First-principles data

compound  symmetry  case  method  result  experiment
HfPtPd₂  I4/mmm  -  LAK  near-Fermi-level density of states (DOS, window half-width ≈ 0.2 eV) 0.379 states/eV per atom; average band velocity magnitude at E_F 5.377 10⁵ m/s  -
PdMn₃B₂  Fmm2  -  r²SCAN+rVV10  near-Fermi-level density of states (DOS, window half-width ≈ 0.2 eV) 0.693 states/eV per atom; spin polarisation of the electronic states near the Fermi level -38.57 %; largest local magnetic moment (spin contribution) 3.224 μB  -
zirconium sulfocarbide MAX phase  -  +3% biaxial strain in the (10-10) plane  GGA-PBEsol  near-Fermi-level density of states (DOS, window half-width ≈ 0.2 eV) 0.204 states/eV per atom; E_strained − E_unstrained 29.94 meV/atom; half-trace of the in-plane stress tensor (compression negative) 10.20 GPa  -
hcp Ni  P63/mmc  +3% shear strain between [1-100] and [11-20]  MGGAC  near-Fermi-level density of states (DOS, window half-width ≈ 0.2 eV) 1.022 states/eV per atom; average band velocity magnitude at E_F 3.651 10⁵ m/s; spin polarisation of the electronic states near the Fermi level -73.04 %; largest local magnetic moment (spin contribution) 0.715 μB  unstrained Ni (Fm-3m): ordered moment 0.6 μB (for Ni, reduced to saturation at 0 K)
TaRu4Al3  P4/mmm  -  SCAN  near-Fermi-level density of states (DOS, window half-width ≈ 0.2 eV) 0.505 states/eV per atom  -
SnPtS2Te2  P2/m  -1.2% uniaxial strain along [100]  optB88-vdW  near-Fermi-level density of states (DOS, window half-width ≈ 0.2 eV) 0.160 states/eV per atom  -
Sc2TaNbGe2  P-4m2  -  r²SCAN  near-Fermi-level density of states (DOS, window half-width ≈ 0.2 eV) 0.921 states/eV per atom; ħω_p (directional average) 3.290 eV; Drude plasma frequency for light polarized in the basal plane 3.336 eV; ħω_p,c 3.198 eV; ρ × λ (directional average) 12.41 10⁻¹⁶ Ω m²; ρλ figure of merit for basal-plane transport 12.82 10⁻¹⁶ Ω m²  -
CdY2ScN  P4/mmm  on the lattice of MgY2ScN  r²SCAN  near-Fermi-level density of states (DOS, window half-width ≈ 0.2 eV) 0.616 states/eV per atom; ħω_p (directional average) 2.016 eV; Drude plasma frequency for light polarized in the basal plane 1.755 eV; ħω_p,c 2.457 eV; ρ × λ (directional average) 27.49 10⁻¹⁶ Ω m²; ρλ figure of merit for basal-plane transport 35.02 10⁻¹⁶ Ω m²  -